Calculated properties

Ga2AlBSb4 [P3m1] by r2SCAN+SOC -> density of states within about 0.2 eV of the Fermi level 0.029 states/eV per atom
2H-tungsten diselenide, +0.5% uniaxial deformation along [11-20] by r2SCAN+D3(BJ) -> volume 20.6 Å³ per atom; vs experimental value: unstrained WSe2 (P63/mmc): volume = 20.15 Å³/atom (diffraction)
HfPd6Zn [P4/mmm], -0.75% biaxial strain in the (001) plane by r2SCAN+D3(BJ)-ATM -> density of states within about 0.2 eV of the Fermi level 0.713 states/eV per atom, energy relative to the unstrained cell 0.779 meV/atom, mean in-plane stress, positive in tension -1.173 GPa
Sb2S5 [C2/c] by HSE06 -> formation energy 0.09 eV per atom
tetragonal ordered Sn0.25Ge0.75 [P-4m2], +1.12% shear, axes [110] and [001] by r2SCAN-L -> calculated band gap 0.00 eV
trigonal Ti2CN4 [P-3m1] by DD-RSH-CAM -> calculated smallest direct gap 2.962 eV
monoclinic ordered CdI1.5Cl1.5 [C2] by N12 -> bulk modulus 2 GPa
orthorhombic Ag2SbOF5 [Imm2] by PBEsol (remark: without LO-TO splitting) -> highest zone-center phonon 710 cm⁻¹